Simulation summary

At the GAM level, AgSnY₂ (P4/mmm) (remark: doubtful: it relaxed to a cell whose proportions differ from the given one's by over 8%) shows an average volume per atom of 26 Å³/atom.

At the r2SCAN+D3(BJ) level, Ga4Se3S (P63mc) (+2.4% biaxial strain in the (0001) plane) shows an average volume per atom of 25 Å³/atom.

At the vdW-DF-C09 level, BrCl₃Cs₂I₂Sn (Fmm2) shows an average volume per atom of 34 Å³/atom.

At the r2SCAN+D3(BJ)-ATM+SOC level, Cl₆Cu₂Sn (R3) (ε_biax = +3% in the (0001) plane) shows an average volume per atom of 24 Å³/atom.

At the MACE-MPA-0 (machine-learned potential) level, Hg₃MgS₂Te₂ (R3m) (ε_biax = +2% in the (0001) plane) shows an average volume per atom of 32 Å³/atom.

At the LDA level, L12 Ir₃Ta (Pm-3m) shows an average volume per atom of 14 Å³/atom. In the lab, it shows a volume of 14.67 Å³/atom (diffraction).

According to r2SCAN, Be4Se3O (P-43m) (-2% uniaxial strain along [110]) has an average volume per atom of 14 Å³/atom.

According to HSEsol, antiperovskite AlCLu₃ has an average volume per atom of 21 Å³/atom.

According to PET-OMat-S (machine-learned potential), In5Ga3Sb8 (I-4m2) has an average volume per atom of 34 Å³/atom.

At the ωB97X level, Cu2ZnSnS2Se2 (C2) shows an average volume per atom of 22 Å³/atom.

According to PET-MAD-S 1.6 (machine-learned potential), F₂LaLu₃N₂Se₂ (Cm) has an average volume per atom of 19 Å³/atom.

According to PET-MAD-S 1.6 (machine-learned potential), Al₂LiSc₃ (P4/mmm) has an average volume per atom of 20 Å³/atom.

At the PBEsol level, SnGeSi2O8 (P2/m) shows an average volume per atom of 9 Å³/atom.

According to PET-MAD-S 1.6 (machine-learned potential), In₄N₅Y (I-4m2) has an average volume per atom of 16 Å³/atom.

At the r2SCAN level, NPSc₂ (P4/mmm) (at 4.5 GPa) shows an average volume per atom of 15 Å³/atom.

At the r2SCAN level, Li3InMn4Sn4 (I4mm) shows an average volume per atom of 21 Å³/atom.